Computed values

* KBa2Hf2SbO9 [P-3m1]: DFT (r2SCAN) computed E_g (direct) 4.65 eV
* ScCrFeSi2 [Pbcm]: PBEsol+DMFT at 600 K with a fixed double counting, paramagnetic DMFT-calculated electronic gap of the paramagnet 0.0 eV, m*/m_band (DMFT) 1.5, γ_DMFT per f.u. 8.5 mJ/(mol K²), DMFT instantaneous local magnetic moment 2.12 μ_B, local magnetic moment at long times in dynamical mean-field theory 0.7 μ_B
* La2MoO6 [P2_1/c]: DFT (r2SCAN) V/N 12.7 Å3/atom [measured: La2MoO6 (I-42m): volume 14.85 Å³/atom (diffraction)]
* NaSb3F10 [P6_3]: DFT (r2SCAN) D_calc 4.29 g/cm3, ΔE vs. competing phases -13 meV/atom, atomisation energy per atom 3.84 eV/atom [measured: density 4.23 g/cm³ (measured density)]
* Y3Mg3NiSi2 [P-62m]: DFT (r2SCAN) ΔH_f -0.58 eV/atom
* Li4Pt2PbSi [P-4m2]: DFT (r2SCAN) ΔH_f -0.62 eV/atom
* Rb2AgSe2 [I4/mmm]: hybrid DFT (HSE06) computed E_g 1.61 eV
* HgNO3 [C2/m]: r²SCAN+D4 V/N 15.6 Å3/atom [measured: HgNO3 (P21): volume 15.12 Å³/atom (diffraction)]
* Mg2MnNCl3 [P3m1]: DFT (r2SCAN) net magnetization 0.00 μ_B/atom
* LiCoRhSb [P4/nmm]: DFT (r2SCAN) V/N 13.6 Å3/atom
* KGaF3 [P-3m1]: r²SCAN+rVV10 ΔH_f -2.76 eV/atom
* Cs2MgF4 [I4/mmm]: hybrid DFT (HSE06) V/N 18.9 Å3/atom
* CrMoI6 [R3]: r²SCAN+rVV10 D_calc 5.40 g/cm3, ΔE vs. competing phases 1 meV/atom, atomisation energy per atom 2.82 eV/atom
* LiFeF4 [R-3]: DFT (r2SCAN) D_calc 3.54 g/cm3, ΔE vs. competing phases 43 meV/atom, atomisation energy per atom 4.39 eV/atom
* Cs2Pt3Se4 [Fmmm]: DFT (PBE) V/N 31.5 Å3/atom
* TlCrCl3 [Imma]: r²SCAN+rVV10 D_calc 5.09 g/cm3, ΔE vs. competing phases -14 meV/atom, atomisation energy per atom 3.40 eV/atom, density of states at the Fermi level 0.16 per eV per atom
* MnFe3B [Amm2]: DFT (r2SCAN) D_calc 7.41 g/cm3, ΔE vs. competing phases 56 meV/atom, atomisation energy per atom 4.81 eV/atom, density of states at the Fermi level 0.48 per eV per atom
* Sc3Co4Al [I4/mmm]: DFT (PBE) net magnetization 0.00 μ_B/atom
* Ti3Fe17 [I4/mcm]: DFT (r2SCAN) highest magnetic moment on any atom 2.98 μ_B, magnetic polarization J 1.95 T, abs(P(E_F)) 25 %, ferromagnetic stabilization energy relative to the lowest competing magnetic order 24 meV per magnetic atom
* LiSbO3 [Pnna]: DFT (PBE) V/N 11.3 Å3/atom [measured: volume 10.78 Å³/atom (diffraction)]
* KNb3O6 [P6322]: hybrid DFT (HSE06) computed E_g (direct) 0.99 eV
* NaLiBa2H6 [Pmmn]: DFT (r2SCAN) D_calc 2.98 g/cm3, ΔE vs. competing phases 80 meV/atom, atomisation energy per atom 2.56 eV/atom
* spinel Na2MoO4: DFT (r2SCAN) ΔH_f -2.24 eV/atom [measured: formation enthalpy -364 kcal/mol (298 K)]
* Fe8As [R-3], transition: Curie: r²SCAN linear response, mean field MFA Curie temperature from linear-response J_ij 2150 K
* In7GeIrO8 [F-43m]: DFT (PBE) D_calc 7.28 g/cm3, ΔE vs. competing phases -39 meV/atom, atomisation energy per atom 4.38 eV/atom
* LaCu4Si4 [Cmcm], no spin: DFT (r2SCAN) ΔH_f -0.20 eV/atom
* EuV2Os4Si2 [I4/mmm]: DFT (r2SCAN) bulk elastic modulus 189 GPa
* Li2PdSn [F-43m]: DFT (PBE) D_calc 6.11 g/cm3, ΔE vs. competing phases -62 meV/atom, atomisation energy per atom 3.11 eV/atom, density of states at the Fermi level 0.35 per eV per atom
* NaEu2SbO6 [R3]: DFT (r2SCAN) highest magnetic moment on any atom 6.02 μ_B, magnetic polarization J 1.01 T, ferromagnetic stabilization energy relative to the lowest competing magnetic order 4 meV per magnetic atom
* Mg2Ti3N5 [I4_1/a]: DFT (r2SCAN) shear elastic modulus 186 GPa, Young modulus 442 GPa
* CaPdGe [P213]: DFT (r2SCAN) V/N 22.5 Å3/atom
* Ac2NiTcO6 [P2_1/c]: r²SCAN+U D_calc 9.02 g/cm3